DFT results

Q: What does WC give for ordered In₀.₂₅Ga₀.₅Al₀.₂₅P (space group Cm) (remark: doubtful: it includes the strain energy of another functional's geometry)?
A: The formation energy per atom is -0.37 eV atom⁻¹.

Q: What does GGA-PBEsol give for an isolated sheet of MoO₃ (+2% in-plane biaxial strain)?
A: The E_vac − E_VBM is 8.61 eV.

Q: What does PBE+SOC give for HfTiCu2Ge2 (space group I4mm)?
A: The electronic DOS in a window of about ±0.4 eV centered on the Fermi energy is 0.375 states/eV per atom.

Q: What does vdW-DF2 give for half-Heusler YPdBi (remark: without LO-TO splitting)?
A: The highest phonon wavenumber at q = 0 (without LO–TO splitting) is 134 cm-1.

Task: estimate the SevenNet-l3i5 (machine-learned potential) result for Cu₂MgSiO₄ (space group P3̄m1).
Answer: min. optical phonon freq. at Γ (imag. as negative) 59.50 cm-1

Task: estimate the GGA-PBE result for Pb₂TiSnO₆ (space group Pmm2) (+1% isotropic strain within the (010) plane).
Answer: mh* (harmonic average over directions) 0.623 m0, E(ε) − E(0) 1.101 meV/atom and average in-plane normal stress (+ tensile, − compressive) 1.509 GPa

Q: What does rev-vdW-DF2 give for hexagonal BN (-1.6% uniaxial strain parallel to [112̄0]) (remark: doubtful: the cell may not be fully relaxed)?
A: The mh* (harmonic average over directions) is 0.937 m0.

Q: What does PET-MAD-S 1.6 (machine-learned potential) give for ordered GaSb₀.₈As₀.₂ (space group I4̄m2)?
A: The bulk elastic modulus is 52 GPa.

Task: estimate the GGA-PBEsol result for β-Co.
Answer: elastic stiffness c44 169.2 GPa, maximum site-projected spin moment 1.669 Bohr magnetons, transverse wave speed cT in a polycrystalline solid 3.592 km/s and Debye temperature from elastic constants 544.9 K
When it is measured, the C44 is 92 GPa (298 K) and the Debye temperature is 410 K (cubic). When Co (cubic close-packed (fcc), nanocrystalline, Fm-3m) is measured, the ordered moment is 1.8 μB (film, 21.6 nm, for Co, 300 K, SQUID magnetometry). When Co (hcp, P63/mmc) is measured, the transverse speed of sound is 3037 m/s (polycrystal).

Task: estimate the PET-OMat-S (machine-learned potential) result for GeSe2 (space group I-42d).
Answer: V/N 30.0 Å3/atom

Task: estimate the PET-OMAD-S (machine-learned potential) result for In₃GaN₃As (space group P3m1).
Answer: min. optical phonon freq. at Γ (imag. as negative) 42.58 cm-1

Task: estimate the SevenNet-0 (machine-learned potential) result for Ga₇P₅As₂ (space group R3m).
Answer: VRH shear modulus G 28.88 GPa, VRH Young's modulus 76.04 GPa, elastic stiffness c11 107.9 GPa, elastic stiffness c12 49.29 GPa, elastic stiffness c13 46.85 GPa and elastic stiffness c33 120.7 GPa

Q: What does PET-OMAD-S (machine-learned potential) give for ordered Ge₁.₅Sn₁.₅N₄ (space group P6̄)?
A: The formation energy per atom is 0.04 eV atom⁻¹.

Task: estimate the LDA result for TiO₂ (space group Fd3̄m).
Answer: V/N 23.8 Å3/atom
Experimentally, TiO2 (P42/mnm) has a volume of 10.39 Å³/atom (300 K, diffraction).

Task: estimate the rev-vdW-DF2 result for CrSBr (space group Pmmn) (AFM stacking of FM (110) layers).
Answer: net spin moment 0.00 μB/atom
Experimentally, CrSBr (orthorhombic layered van der Waals, Pmmn) has a saturation moment per atom of 0.9167 μB (single crystal, in a saturating field, magnetization).

Task: estimate the GGA-PBEsol result for CaAgZn (space group C2/m) (+0.75% isotropic strain within the (001) plane).
Answer: V/N 21.3 Å3/atom

Q: What does GGA-PBE give for TaWC₂ (space group P4/mmm)?
A: The V/N is 10.9 Å3/atom.

Task: estimate the GGA-PBEsol result for Y₄Ga₃BN₈ (space group Pm).
Answer: computed minimum direct band gap 0.530 eV

Task: estimate the GGA-PBEsol result for ZrVC₂ (space group R3̄m).
Answer: ρ 6.478 g/cm³, average nearest-neighbor distance 2.163 angstrom, lattice parameter along the a axis 3.115 angstrom, c-axis lattice parameter 15.21 angstrom and mean distance d_avg of the 6 nearest atoms from the V site 2.123 angstrom

Task: estimate the HSE result for Mn3SnN (space group R-3m).
Answer: computed Eg 0.00 eV

Task: estimate the mBJ result for LiMg₆InO₈ (space group P4/mmm) (in the LiMg₆GaO₈ lattice) (remark: doubtful).
Answer: mh* (harmonic average over directions) 1.880 m0

Q: What does GW (G0W0@PBE) give for ordered Cd₀.₅Zn₀.₅S (space group P3m1) (+4.5% isotropic strain within the (0001) plane)?
A: The computed Eg is 1.96 eV.

Task: estimate the PBE+D3(BJ) result for TiSn₂S₆ (space group P3̄m1) (+2.4% isotropic strain within the (0001) plane) (remark: doubtful).
Answer: electron band mass 0.45 m0

Q: What does MACE-MPA-0 (machine-learned potential) give for Ga2Al2N3P (space group Cm) (+3.6% uniaxial strain along [010])?
A: The V/N is 13.7 Å3/atom.